DFT results

Calculations on InGa2AlO6 (space group R3) with LDA (remark: doubtful) yield a harmonic mean of the directional hole effective masses of 1.473 m_e.
With GW (G0W0@PBE), we obtain for lead difluoride (space group Fm-3m, No. 225) a calculated direct band gap of 6.520 eV. As measured, it has a band gap of 5.0 eV (CaF2 type, approximate).
With rSCAN, we obtain for Nb3TiO8 (space group P-43m, No. 215) (remark: doubtful: it includes the strain energy of another functional's geometry) an E_f of -2.73 eV per atom.
Calculations on Na2ZnGe (space group Cmcm) with PBE yield an a-axis length of 9.244 Å, a lattice parameter b of 7.439 Å, a c lattice constant of 5.522 Å, a density ρ of 3.218 g cm⁻³ and an average nearest-neighbor distance of 2.799 Å. Experimentally, Na2ZnGe (Cmcm) has a = 9.192, b = 7.42, c = 5.5 Å (single crystal, 167 K, single-crystal X-ray diffraction, on the paper's own axes).
With MACE-MPA-0 (machine-learned potential), we obtain for ScCrH2 (space group Pmmm, No. 47) (-1% [001] uniaxial strain) a strain energy of 0.305 meV/atom and an axial stress under uniaxial loading (tensile positive) of -0.929 GPa.
Calculations on NiAs-type cobalt monoarsenide with PBE yield a c-axis resistivity scaling figure of merit (ρ0λ) of 10.06 10⁻¹⁶ Ω m².
Calculations on Ge3Si3N8 (space group R3) (-4.5% biaxial strain in the (0001) plane) with PBEsol yield an a-axis length of 8.950 Å, a c lattice constant of 5.901 Å, a density ρ of 5.041 g cm⁻³, an average nearest-neighbor distance of 1.730 Å, a shortest N nearest-neighbour distance of 1.709 Å and a longest N bond length in the first coordination shell of 1.830 Å.
With PBEsol, we obtain for yttrium monoaluminate (space group R-3c, No. 167) a mean atomic volume of 10.1 Å3/atom. In experiments on YAlO3 (P63/mmc), the volume is 12.34 Å³/atom (diffraction).
With PBEsol, we obtain for FeRhPtAl (space group Pmmm, No. 47) a longest Rh bond length in the first coordination shell of 2.825 Å.
Calculations on SnCSi6 (space group P-42m, No. 111) (+0.75% [001] uniaxial strain) with LDA yield a mean atomic volume of 18.4 Å3/atom.
Calculations on CoCu (space group Pm-3m, No. 221) (pressurized to 10 GPa) with r²SCAN+rVV10 (remark: doubtful: it includes the strain energy of another functional's geometry) yield an enthalpy difference with respect to the Cmmm structure of 144.3 meV/atom.
Calculations on SiSn (space group Pmma) (-3.6% biaxial strain in the (100) plane, other dimensions held) with PET-MAD-S 1.6 (machine-learned potential) yield a lowest zone-centre optic mode frequency (negative when imaginary) of 65.77 1/cm.